Computed values

G₀W₀@r²SCAN predicts that LBO (B$_{3}$LiO$_{5}$) (on the r2SCAN structure) has a calculated smallest direct gap of 10.01 eV. Experiment gives it a band gap of 7.78 eV (298 K, direct).
G₀W₀@r²SCAN gives CsCl-type AuCs (on the r2SCAN structure) a calculated smallest direct gap of 3.09 eV.
BLYP gives alpha-BLi$_{3}$O$_{3}$ a calculated smallest direct gap of 5.38 eV.
r²SCAN+D3 predicts that CaMgO$_{4}$Si olivine has a calculated smallest direct gap of 5.53 eV.
HSEsol gives cubic perovskite Cl$_{3}$CsSn a calculated smallest direct gap of 1.06 eV. In the lab, it shows a band gap of 2.83 eV (cubic perovskite, powder, 300 K, UV-visible diffuse reflectance).
HSE06, corrected for spin-orbit coupling gives I$_{6}$Pb$_{5}$S$_{2}$ (C2/m) a calculated smallest direct gap of 2.10 eV. As measured, it has a band gap of 1.73 eV (diffuse reflectance).
B3LYP predicts that B$_{5}$CdK$_{3}$O$_{10}$ (P2$_{1}$/c) (remark: it relaxed far from the starting structure) has a calculated smallest direct gap of 5.62 eV.
r²SCAN+D4 gives monoclinic Al$_{2}$Mo$_{3}$O$_{12}$ a calculated smallest direct gap of 4.26 eV.
DFT-HSE06 predicts that orthorhombic CoHoO$_{3}$ (on the r2SCAN+U structure) (remark: 4f levels left out) has a calculated smallest direct gap of 3.21 eV.
r²SCAN+D4 predicts that Tm2CdS4 (Fd-3m) (remark: 4f levels left out) has a calculated smallest direct gap of 1.60 eV. As measured, it has an optical gap of 2.4 eV (spinel, approximate, optical absorption).
evGW0 predicts that N$_{5}$Ta$_{3}$ (Cmcm) (on the r2SCAN structure) has a calculated smallest direct gap of 2.52 eV.
rVV10 predicts that double perovskite Ca$_{3}$O$_{6}$W has a calculated smallest direct gap of 3.31 eV.